Calculated properties

At the r2SCAN+U level, CuSiO$_3$ (Pmma) shows a calculated E$_{gap}$ of 2.2 eV. In the lab, CuSiO3 (dehydrated dioptase, R-3) shows a band gap of 3.52 eV (powder, 300 K, UV-VIS reflectance). At the HSE06 level, K$_3$Mn$_5$Al$_2$TiO$_{16}$ (P1) shows a calculated E$_g$ (direct) of 2.60 eV. According to r2SCAN, a (2 1 1)-oriented intermetallic Ta₆AlBi surface (F4₁32) has a surface energy per unit area of 2.0 J m-2. At the r2SCAN+rVV10 level, the (121) surface plane of KTlBr$_4$ (Pnna) shows a surface energy per unit area of 0.2 J m-2.